DFT results

* Ni2Mo3O8 (P63mc), compare: mixture: DFT (PBEsol) volume in PBEsol 10.60 Å³ per atom, formation energy in PBEsol -1.586 eV per atom, largest moment on an atom in PBEsol 1.41 μB
* Ba2CrPaO6 (No. 127), compare: structure: DFT (PBEsol) volume in PBEsol 14.28 Å³ per atom, formation energy in PBEsol -2.993 eV per atom, largest moment on an atom in PBEsol 2.29 μB
* Sc6Rh8Pt8Si7 (Fm-3m), compare: elements: DFT (PBEsol) volume in PBEsol 14.97 Å³ per atom, formation energy in PBEsol -1.072 eV per atom
* KGe3NbO9 (P-6c2), compare: mixture: DFT (PBEsol) volume in PBEsol 15.49 Å³ per atom, formation energy in PBEsol -2.019 eV per atom
* KAlSi3O8 (No. 143), compare: structure: DFT (PBEsol) volume in PBEsol 14.77 Å³ per atom, formation energy in PBEsol -2.839 eV per atom [lab value: K2Al2Si6O16 (high-temperature sanidine, C2/m): formation enthalpy = -1891.2 kcal/mol (298 K)]
* Sc2Ir5AlB2 (No. 127), compare: elements: DFT (PBEsol) volume in PBEsol 13.09 Å³ per atom, formation energy in PBEsol -0.930 eV per atom
* CaNi3In2 (P6/mmm), compare: mixture: DFT (PBEsol) volume in PBEsol 17.06 Å³ per atom, formation energy in PBEsol -0.242 eV per atom
* LaIrSi3 (No. 107), compare: mixture: DFT (PBEsol) volume in PBEsol 17.77 Å³ per atom, formation energy in PBEsol -0.915 eV per atom [lab value: volume = 17.99 Å³/atom (diffraction)]